Computed values

PET-OMat-S (machine-learned potential) predicts that Al2 La1 O6 Sb1 in R3 has a volume of 11.2 Å³ per atom.

r2SCAN+D4 gives Cu1 In1 S2 in P6₃/mmc a mean electron mass of 0.33 electron masses. Experimentally, Cu1 In1 S2 (I-42d) has an electron mass of 0.16 m_e.